* VNbC2 (Fd-3m): PET-OMAD-S (machine-learned potential) E_form -0.53 eV/atom
* MgPt (P213): PET-OMat-S (machine-learned potential) E_form -0.71 eV/atom; vs experiment: formation enthalpy = -157 kJ/mol (give or take 0.022, at 298 K, by solution calorimetry)
* cubic double perovskite Ba2CaMoO6, -3% biaxial strain in the (001) plane: PET-OMat-S (machine-learned potential) energy difference ΔE with respect to the unstrained lattice 22.15 meV/atom, ⟨σ∥⟩ (tension positive) -8.318 GPa
* In4GaP4As (Cm): PBEsol minimum distance from As to its nearest neighbors 2.595 Å, first-shell As bond distance (max.) 2.617 Å
* AlCl3, atomically thin sheet, +3% biaxial strain in its plane: PBE lowest Γ-point phonon frequency excluding acoustic modes (imaginary reported as negative) 97.12 cm^-1
* CdZn5S5Se (P3m1), -1.6% biaxial strain in the (10-10) plane: PBE V/N 21.3 Å^3/atom
* MnNbO4 (I-4m2): TPSS DOS near EF (about ±0.2 eV) 0.245 states/eV per atom, electron spin polarization in an energy window around EF 81.90 %, highest spin moment of any atom 3.637 μB
* Ba2In2O5 (Ima2), -1% uniaxial strain along [100]: WC (remark: doubtful) hole effective mass (harmonic mean over directions) 0.758 m0
* MoSe2 (Pa-3): PBE total magnetic moment per atom 0.65 μB per atom
* Sr2SnTiO6 (I4/m), -1% biaxial strain in the (100) plane: PBEsol static εr 29.4
* ordered Mg0.5Zn0.5O (Cm), Cm order with 44% unlike pairs: TPSS (remark: doubtful: it includes the strain energy of another functional's geometry) E_form -2.07 eV/atom
* V2Te3 (R-3): r2SCAN (remark: doubtful: it includes the strain energy of another functional's geometry) E_form -0.55 eV/atom
* LaInN2 (P4/mmm): PBEsol+D3(BJ) DOS near EF (about ±0.2 eV) 0.322 states/eV per atom, mean Fermi speed 3.100 10⁵ m/s
* CdI2-type SnSe2: GW (G0W0@PBE) theoretical band gap 0.81 eV; vs experiment: band gap = 1.0 eV (n-type)
* BiGe2SbS5, atomically thin sheet: SCAN (remark: doubtful: it includes the strain energy of another functional's geometry) E_form -0.23 eV/atom
* ordered MgTe0.75Se0.25 (P-43m): PBEsol theoretical band gap 2.05 eV
* NbWAl6 (P4/mmm), at 16 GPa: r2SCAN DOS near EF (about ±0.2 eV) 0.349 states/eV per atom
* NbSn2 (Fddd): r2SCAN DOS near EF (about ±0.4 eV) 0.493 states/eV per atom
* ordered Si0.5Ge0.5 (Pmma), +3% biaxial strain in the (010) plane: AM05 energy difference ΔE with respect to the unstrained lattice 20.18 meV/atom, ⟨σ∥⟩ (tension positive) 4.896 GPa
* Co2Ni2Cu (R-3m), -1.5% biaxial strain in the (0001) plane: PBEsol lattice strain perpendicular to the (0001) planes 0.861 %
* SnBi2Sb2Te7 (P3m1), +0.8% biaxial strain in the (0001) plane: rev-vdW-DF2 lattice parameter a 4.429 Å, lattice parameter c 23.75 Å, mass per unit volume 6.885 g cm⁻³, average distance from each atom to its closest neighbor 3.106 Å, minimum distance from Bi to its nearest neighbors 3.090 Å, first-shell Bi bond distance (max.) 3.277 Å
* Hf2S2SeTe, atomically thin sheet: HSE06 (remark: doubtful: the step to a band edge, which was taken from another method's bands, may not hold here) theoretical smallest direct gap 0.727 eV
* In3ScAl2N6 (P31m): PBE electron band mass 0.19 m0
* ZrVMoSi6 (P2): PBEsol DOS near EF (about ±0.2 eV) 0.367 states/eV per atom
* half-Heusler ZrCoBi: PBE E_form -0.44 eV/atom
* AgCu2Al (Imm2): PBEsol lattice parameter a 3.711 Å, length of lattice vector b 3.745 Å, lattice parameter c 23.19 Å, mass per unit volume 8.099 g cm⁻³, average distance from each atom to its closest neighbor 2.609 Å, minimum distance from Ag to its nearest neighbors 2.636 Å
* Hf2ZrSiO8 (Cmmm), on the lattice of Hf2ZrTiO8: HSEsol theoretical band gap 4.03 eV
* wadsleyite (Mg2SiO4), +1% uniaxial strain along [001]: PBEsol (remark: doubtful) hole effective mass (harmonic mean over directions) 2.304 m0
* HfCo2Si (P4/mmm), -0.5% uniaxial strain along [110]: CHGNet 0.3.0 (machine-learned potential) (remark: doubtful: it relaxed to a cell whose proportions differ from the given one's by over 8%) energy difference ΔE with respect to the unstrained lattice 0.140 meV/atom, uniaxial stress (tension positive) -0.605 GPa
* Cu3Sb2P4 (P-43m): PBE (remark: doubtful: it includes the strain energy of another functional's geometry) E_form 0.47 eV/atom
* ordered InAs0.5Sb0.5 (P-4m2), on the lattice of In2PSb: PET-MAD-S 1.6 (machine-learned potential) lowest Γ-point phonon frequency excluding acoustic modes (imaginary reported as negative) 41.28 cm^-1
* ZnTe, -1% biaxial strain in the (001) plane: PBE+D3 energy difference ΔE with respect to the unstrained lattice 1.151 meV/atom, ⟨σ∥⟩ (tension positive) -0.653 GPa